With r2SCAN+U, we obtain for Ca2MnGaO5 (space group Ima2) a quadrupole coupling size (Mn) of 9.34 MHz, a highest NQR line (Mn) of 2.80 MHz, a field gradient Vzz (Ga) of -7.72 ×10²¹ V/m², a field gradient's asymmetry (Ga) of 0.31, a quadrupole coupling size (Ga) of 31.9 MHz and a highest NQR line (Ga) of 16.2 MHz. Calculations on orthorhombic AlY3S (space group Pnma, no. 62) with r2SCAN+rVV10 yield a quadrupole coupling size (S) of 1.18 MHz and a highest NQR line (S) of 0.627 MHz. Calculations on monoclinic MnRbICl2 (space group P21/m, no. 11) with r2SCAN+U+rVV10 yield a quadrupole coupling size (Mn) of 42.5 MHz, a highest NQR line (Mn) of 11.7 MHz, a field gradient Vzz (I) of 22.6 ×10²¹ V/m², a field gradient's asymmetry (I) of 0.39, a quadrupole coupling size (I) of 377 MHz and a highest NQR line (I) of 110 MHz. Measurements on BiVO4 (C2/c) find a quadrupole coupling of 4.97 MHz (for V, for ⁵¹V, by solid-state nuclear magnetic resonance, on a polycrystal). Calculations on orthorhombic bismuth orthovanadate (space group Cmcm, no. 63) with r2SCAN meta-GGA yield a quadrupole coupling size (V) of 1.55 MHz and a highest NQR line (V) of 0.331 MHz. With r2SCAN meta-GGA, we obtain for ScZr2ZnO (space group P4/mmm) a quadrupole coupling size (Zr) of 20.4 MHz, a highest NQR line (Zr) of 5.94 MHz, a field gradient Vzz (Zn) of -1.08 ×10²¹ V/m², a field gradient's asymmetry (Zn) of 0.00, a quadrupole coupling size (Zn) of 3.17 MHz and a highest NQR line (Zn) of 0.952 MHz. Calculations on trigonal yttrium oxide carbodiimide (space group P-3m1, no. 164) with r2SCAN meta-GGA yield a quadrupole coupling size (O) of 0.448 MHz, a highest NQR line (O) of 0.134 MHz, a field gradient Vzz (N) of 1.52 ×10²¹ V/m², a field gradient's asymmetry (N) of 0.00, a quadrupole coupling size (N) of 0.749 MHz and a highest NQR line (N) of 0.562 MHz. With r2SCAN+rVV10, we obtain for triclinic C12H19NOZn (space group P-1, no. 2) a quadrupole coupling size (Zn) of 37.2 MHz, a highest NQR line (Zn) of 11.0 MHz, a field gradient Vzz (O) of 15.7 ×10²¹ V/m², a field gradient's asymmetry (O) of 0.44, a quadrupole coupling size (O) of 9.74 MHz and a highest NQR line (O) of 2.82 MHz. With r2SCAN meta-GGA, we obtain for tetragonal AlCa2SrO (space group P4/mmm, no. 123) a quadrupole coupling size (Ca) of 4.04 MHz, a highest NQR line (Ca) of 0.862 MHz, a field gradient Vzz (Al) of -1.35 ×10²¹ V/m², a field gradient's asymmetry (Al) of 0.00, a quadrupole coupling size (Al) of 4.80 MHz and a highest NQR line (Al) of 1.44 MHz. Calculations on triclinic CrBiGeO5 (space group P-1, no. 2) with r2SCAN+U yield a quadrupole coupling size (Ge) of 22.6 MHz and a highest NQR line (Ge) of 3.73 MHz. Calculations on orthorhombic CuPd2Ca2 (space group Immm, no. 71) with r2SCAN meta-GGA yield a quadrupole coupling size (Pd) of 200 MHz, a highest NQR line (Pd) of 53.2 MHz, a field gradient Vzz (Cu) of 4.94 ×10²¹ V/m², a field gradient's asymmetry (Cu) of 0.76, a quadrupole coupling size (Cu) of 26.3 MHz and a highest NQR line (Cu) of 14.3 MHz. Calculations on orthorhombic SnZnCuTi (space group Pmmm, no. 47) with r2SCAN meta-GGA yield a quadrupole coupling size (Cu) of 14.4 MHz, a highest NQR line (Cu) of 7.44 MHz, a field gradient Vzz (Zn) of 4.14 ×10²¹ V/m², a field gradient's asymmetry (Zn) of 0.75, a quadrupole coupling size (Zn) of 12.2 MHz and a highest NQR line (Zn) of 3.36 MHz. Calculations on orthorhombic VLaS3 (space group Pnma, no. 62) with r2SCAN meta-GGA yield a quadrupole coupling size (V) of 1.62 MHz and a highest NQR line (V) of 0.316 MHz. With r2SCAN meta-GGA, we obtain for SrCaAu4Zn2 (space group R-3m) a quadrupole coupling size (Ca) of 1.40 MHz, a highest NQR line (Ca) of 0.300 MHz, a field gradient Vzz (Zn) of 6.81 ×10²¹ V/m², a field gradient's asymmetry (Zn) of 0.00, a quadrupole coupling size (Zn) of 20.1 MHz and a highest NQR line (Zn) of 6.02 MHz. With r2SCAN+rVV10, we obtain for tetragonal InCu2Bi2O4S2 (space group I4/mmm, no. 139) a quadrupole coupling size (S) of 6.45 MHz and a highest NQR line (S) of 3.23 MHz. With r2SCAN meta-GGA, we obtain for monoclinic TiK2O2Se (space group C2/c, no. 15) a quadrupole coupling size (Ti) of 36.1 MHz, a highest NQR line (Ti) of 7.33 MHz, a field gradient Vzz (O) of 0.93 ×10²¹ V/m², a field gradient's asymmetry (O) of 0.56, a quadrupole coupling size (O) of 0.576 MHz and a highest NQR line (O) of 0.164 MHz. With r2SCAN meta-GGA, we obtain for tetragonal Sn4Rh3NiLa2 (space group P-4m2, no. 115) a quadrupole coupling size (Ni) of 4.46 MHz and a highest NQR line (Ni) of 2.23 MHz.